First-principles data

Within PBEsol+SOC, PuNTe [P4/nmm] (+3% biaxial strain in the (001) plane) is found to have a DOS near E_F (about ±0.2 eV) of 1.792 states/eV per atom, a largest local spin magnetic moment μ_spin of 3.520 μB and a largest magnitude of the atomic orbital moment μ_L of 1.446 μB.

C10H8As3O6Ta [C2] was studied in r²SCAN+D3(BJ) (remark: doubtful), where its lattice parameter a equals 10.05 Å.

Within RPA@PBEsol, monoclinic AgPd₅ [C2/m] (remark: doubtful: it includes the strain energy of another functional's geometry) is found to have a ΔH_f of 0.0 eV atom⁻¹.

Within AM05, rhombohedral CoGeO₃ [R32] is found to have a DOS near E_F (about ±0.2 eV) of 0.703 states/eV per atom, a spin polarisation near the Fermi level of -99.87 % and a largest local spin magnetic moment μ_spin of 2.555 μB. As measured, CoGeO3 (C2/c) has an ordered moment of 4.39 μB (single crystal, for Co, 3 K, single-crystal neutron diffraction).